DFT results

ordered Sc0.6In0.2Al0.2N (010) in Imm2, film thickness 4.5 Å by PBE => calculated minimum vertical band gap 1.390 eV
ordered In0.5Ga0.5S in R3m, sheet, 2L by PBEsol => calculated minimum vertical band gap 1.356 eV
MoSeTe in C2/m, sheet, thickness 1 layer by LDA => calculated minimum vertical band gap 1.187 eV
ordered Mg2Si0.5Ge0.5 in P4/mmm by HSE03 => calculated minimum vertical band gap 0.369 eV
Ta2Se5 in Pmmn by HSE06@PBE => calculated minimum vertical band gap 1.683 eV
zinc-blende AlAs (110) in F-43m, film thickness 18.2 Å by SCAN => calculated minimum vertical band gap 1.821 eV [measured: bulk AlAs (cubic, F-43m): smallest direct gap 2.95 eV]
GeSn2S3Se3 in Cm, sheet, 2 layers by PBE0@PBE => calculated minimum vertical band gap 1.789 eV
chalcopyrite MgSiN2 in I-42d, (110) surface, 9.8 Å film by HSE06@PBE => calculated minimum vertical band gap 4.057 eV [measured: MgSiN2 (Pna21): smallest direct gap 6.35 eV (film, optical transmittance)]
orthorhombic tridymite (SiO2) in C222_1, (110) surface plane, film thickness 4.3 Å by HSE06@PBE => calculated minimum vertical band gap 7.345 eV [measured: bulk SiO2 (P42/mnm): optical gap 8.75 eV (single crystal, 290 K, optical absorption threshold)]
GeSb2Te4 in R3m, sheet, thickness 1 layer by HSE06 => calculated minimum vertical band gap 0.758 eV
rock-salt SrTe in Fm-3m, (110) surface, 11.9 Å film by HSE06+D3(BJ) => calculated minimum vertical band gap 2.167 eV [measured: bulk SrTe (Fm-3m): smallest direct gap 3.6 eV (optical spectroscopy)]
ordered Cd0.5Zn0.5O, (11-20) film, about 8 Å thick, orientation given in the ordered crystal's axes, with magnesium in place of the outermost cadmium by PBE => calculated minimum vertical band gap 1.194 eV
WSeTe in P63mc, sheet, 1 layer by HSE06@PBE => calculated minimum vertical band gap 2.016 eV
MgCdSSe in P3m1, (11-20) surface, 6.3 Å film by HSE06@PBE => calculated minimum vertical band gap 3.361 eV
BaTeS2 (100) in P-42_1m, film thickness 3.6 Å by HSE06@PBE => calculated minimum vertical band gap 1.781 eV
rutile GeO2 (100) in P4_2/mnm, film thickness 11.1 Å by PBE => calculated minimum vertical band gap 2.080 eV [measured: bulk GeO2 (rutile, P42/mnm): band gap 4.68 eV]
ordered AlSe0.5S0.5 in R3m, sheet, 3L by PBE0@PBE => calculated minimum vertical band gap 3.862 eV
Sb2SeTe2 in R3m, sheet, 2L by HSE06@PBE => calculated minimum vertical band gap 0.638 eV [measured: bulk Sb2SeTe2 (R-3m): band gap 0.34 eV (296 K, optical transmission)]
zinc-blende CdSe (110) in F-43m, film thickness 17.2 Å by RPBE => calculated minimum vertical band gap 1.169 eV [measured: bulk CdSe (zincblende, F-43m): band gap 1.7 eV (300 K)]
AlInN2 in P4/mmm, (110) surface, 6.6 Å film by HSE06@PBE => calculated minimum vertical band gap 2.507 eV [measured: Al0.5In0.5N (alloy, wurtzite, P63mc): optical gap 2.56 eV (film, sputtered on sapphire, degenerate n-type 10^20-10^21 cm-3, Burstein-Moss shifted)]
Bi2Te2S in R3m, sheet, thickness 1 layer by r2SCAN => calculated minimum vertical band gap 1.564 eV [measured: bulk Bi2Te2S (R-3m): band gap 0.22 eV (polycrystal, from the Seebeck coefficient against temperature)]
orthorhombic LaScO3 in Pnma by PBEsol => calculated minimum vertical band gap 3.928 eV [measured: band gap 6.0 eV (onset of optical conductivity)]
Cd2Zn3S4Se in R3m, (11-20) surface, 7.9 Å film by HSE06 => calculated minimum vertical band gap 2.998 eV
BeCdHgSe3 (11-20) in P3m1, film thickness 8.1 Å by HSE06 => calculated minimum vertical band gap 2.200 eV